LiPt3B (P-62m): calculated and measured properties

Volume
- calculated, DFT (PBEsol): 13.59 Å³/atom
- calculated, DFT (PBE): 14.05 Å³/atom
- calculated, r2SCAN meta-GGA: 13.77 Å³/atom
- measured: 13.63 Å³/atom (diffraction)